First-principles data

With DFT-PBEsol, we obtain for lithium metaniobate (P21/c) a calculated VBM–CBM gap of 3.4 eV. In the lab, LiNbO3 (R3c) shows a band gap of 4.0 eV (approximate value). With WC, we obtain for ordered AlAs0.5Sb0.5 (P3m1) (+4.5% [1-100] uniaxial strain) a strain energy per atom of 14.07 meV/atom and a stress along the uniaxial loading direction (positive for tension) of 3.803 GPa. Calculations on GeSi4C5 (I-4m2) (on the lattice of PbSi4C5) with GFN1-xTB (tight binding) yield a shear modulus (VRH average) of 122.3 GPa, a Young's modulus (Voigt–Reuss–Hill average) of 287.4 GPa, an elastic tensor component C11 of 330.3 GPa, an elastic tensor component C12 of 24.94 GPa and an elastic tensor component C13 of 84.86 GPa. With DFT-PBEsol, we obtain for ordered Mg0.25Cd0.25Zn0.5O (Amm2) a cell volume per atom of 13 Å^3/atom. With SCAN, we obtain for GaBP2 (P3m1) (biaxial ε_∥ = +2%, (0001) plane) a strain energy per atom of 10.00 meV/atom and a direction-averaged in-plane stress σ_ip (positive for tension) of 4.885 GPa. With DFT (LDA), we obtain for AlCu (P-6m2) (+1.6% biaxial strain in the (0001) plane) a (0001) out-of-plane strain of -1.104 %. Calculations on Ba2ScGaO4F2 (I4/mmm) (+0.5% biaxial strain in the (110) plane) with DFT (LDA) (remark: doubtful) yield a hole effective mass (harmonic mean over directions) of 1.095 mₑ. Calculations on TiMoSeTe3 (P3m1) (-3% [11-20] uniaxial strain) with rev-vdW-DF2 yield a cell volume per atom of 25 Å^3/atom. With PET-OMat-S (machine-learned potential), we obtain for ordered Hf0.25Zr0.75N (Cmmm) an E_form of -1.8 eV per atom. Calculations on Au4Cu5Sn3 (P3m1) with DFT (LDA) (remark: doubtful: it includes the strain energy of another functional's geometry) yield an E_form of 0.0 eV per atom. With DFT (r2SCAN), we obtain for B2 PdAl (Pm-3m) an electronic density of states near the Fermi level (within about 0.2 eV) of 0.301 states/eV per atom, a ⟨v_F⟩ of 10.94 10⁵ m/s, a shear modulus (VRH average) of 59.06 GPa, a Young's modulus (Voigt–Reuss–Hill average) of 159.1 GPa, an elastic tensor component C11 of 213.0 GPa and an elastic tensor component C12 of 152.6 GPa. Calculations on Sc2F3Cl3 (P-6m2) with DFT-PBEsol yield a cell volume per atom of 15 Å^3/atom. Calculations on ordered VSnS3.5Se0.5 (P3m1) (+1% [11-20] uniaxial strain) with PET-OMat-S+D3(BJ) (machine-learned potential) yield a cell volume per atom of 20 Å^3/atom. Calculations on ordered Ba0.5Sr0.5RuO3 (Amm2) with vdW-DF-cx yield a calculated VBM–CBM gap of 0.0 eV. With PBEsol0, we obtain for yttrium monoaluminate (Imma) a calculated VBM–CBM gap of 6.7 eV. With PET-OMat-S+D3(BJ) (machine-learned potential), we obtain for In3Sb3SeTe8 (Cm) (biaxial ε_∥ = -0.8%, (001) plane) a cell volume per atom of 30 Å^3/atom. Calculations on tungsten(VI) sulfide (P-421m) (at a pressure of 1 GPa) with PBE+D3(BJ) yield a calculated VBM–CBM gap of 0.4 eV. With revTPSS, we obtain for BaSnPCl (R3m) a hole effective mass (harmonic mean over directions) of 0.854 mₑ. Calculations on Ba2CrReO6 (barium chromium rhenium oxide) (Fm-3m) with LDA (VWN) (remark: doubtful) yield an electronic density of states near the Fermi level (within about 0.2 eV) of 0.286 states/eV per atom, a spin polarisation in the vicinity of the Fermi level of -92.35 % and a maximum local spin moment of 2.047 Bohr magnetons. With DFT-PBE, we obtain for a 2D sheet of MoSSe (both in-plane lattice constants changed by +2%) (remark: doubtful) an ionization energy of 5.9 eV. Calculations on cadmium metastannate (Cm) with DFT-PBE yield a CBM effective mass of 0.11 mₑ. Calculations on Zr3CN (R3c) (biaxially strained by +3.6% in the (0001) plane, cell otherwise fixed) with PET-OMat-S (machine-learned potential) yield a strain energy per atom of 45.80 meV/atom and a direction-averaged in-plane stress σ_ip (positive for tension) of 12.94 GPa. Calculations on intermetallic Cr3Co3Bi2 (P-6m2) with DFT (LDA) yield an electronic density of states near the Fermi level (within about 0.2 eV) of 1.125 states/eV per atom, a spin polarisation in the vicinity of the Fermi level of -35.74 % and a maximum local spin moment of 1.028 Bohr magnetons. Calculations on IrPt3Si4 (Pm) (-2% uniaxial strain along [001]) with PET-OMat-S (machine-learned potential) yield a cell volume per atom of 15 Å^3/atom. With DFT-PBEsol, we obtain for InAg7Se4 (C2/m) a mean bond length between the Se site and its 4 nearest neighbours of 2.610 angstrom. Calculations on intermetallic LiPtGa2 (Fm-3m) with SevenNet-0 (machine-learned potential) yield a cell volume per atom of 15 Å^3/atom. Experiment gives it a volume of 13.87 Å³/atom (diffraction). Calculations on MgSiN2 (P3m1) (on the lattice of MgGeN2) with mBJ yield a CBM effective mass of 0.29 mₑ. Calculations on TaNb2N3 (Cm) (+3% biaxial strain in the (001) plane) with PET-OMAD-S (machine-learned potential) yield a cell volume per atom of 11 Å^3/atom. Calculations on intermetallic ScHfCo2 (P4/mmm) (ordered, space group P4/mmm, 33% unlike pairs) with PET-OMat-S (machine-learned potential) yield a cell volume per atom of 16 Å^3/atom. Calculations on monoclinic BaBiO3 (C2/m) with DFT (r2SCAN) yield a lattice parameter a of 10.65 angstrom, a b of 6.156 angstrom, a unit-cell parameter c of 6.214 angstrom, a density of 7.881 g/cm^3, an average nearest-neighbor distance of 2.262 angstrom and a β angle of the conventional unit cell of 125.3 deg. Experiment gives BaBiO3 (C2/m) a = 4.354 Å (perovskite, pseudo-cubic cell parameter of monoclinic crystal, powder x-ray diffraction, on the paper's own axes). Experiment gives BaBiO3 (orthorhombic) a density of 7.88 g/cm³. Calculations on a 2D sheet of SnPtS3Se (+1.5% uniaxial strain along the shortest lattice vector) with PBE0@PBE (remark: doubtful) yield an ionization energy of 7.3 eV. Calculations on Cd2GeZnSe4 (Amm2) (at a pressure of 6 GPa) with DFT (LDA) yield an electronic density of states near the Fermi level (within about 0.2 eV) of 0.139 states/eV per atom.